First-principles data

| Crystal | Space group | System | Method | Remark | Result | measured |
|---|---|---|---|---|---|---|
| wurtzite CdS | P63mc | - | r2SCAN0 | the highest polar mode's | TO phonon at Γ 237 cm⁻¹ | zone-centre TO phonon = 235 cm⁻¹ (wurtzite, single crystal, E1) |
| orthorhombic YFeO3 | Pnma | - | HSE06+D3 | - | formation energy -2.84 eV per atom | - |
| Fe2O4Si | Pnma | - | vdW-DF3-opt2 | - | formation energy -1.79 eV per atom | formation enthalpy = -1479.4 kJ/mol (fayalite, 298 K, assessed for consistency with phase equilibria) |
| 1T-Se2V | - | - | LAK | - | spin moment of V 1.34 μB | - |
| GaP | - | r2SCAN-optimized structure | G₀W₀@r2SCAN | - | computed band gap 2.47 eV | band gap = 2.25 eV (zincblende, 300 K) |
| P-phase NaNbO3 | - | - | LAK | - | volume 12.0 Å³ per atom | volume = 11.88 Å³/atom (diffraction) |
| Mn4Nb2O9 | P-3c1 | - | BLYP | - | static dielectric constant 27.1 | static permittivity = 16 (ordered corundum-type, ceramic, at microwave frequencies) |
| tetragonal Na3PS4 | P-421c | - | RPBE | the highest of several in any direction | LO phonon at Γ 535 cm⁻¹ | - |
| KCu3S2 | C2/m | - | BEEF-vdW | - | formation energy -0.48 eV per atom | - |
| orthorhombic HfO3Pb | Pbam | - | HSE06+D3 | - | computed band gap 3.75 eV | band gap = 3.4 eV (perovskite, optical measurement) |
| CsCl-type OsTi | - | - | DFT (r2SCAN) | - | volume 14.6 Å³ per atom | volume = 14.61 Å³/atom (diffraction) |
| BaO4S | Pnma | - | r2SCANh | - | volume 14.4 Å³ per atom | volume = 14.44 Å³/atom (diffraction) |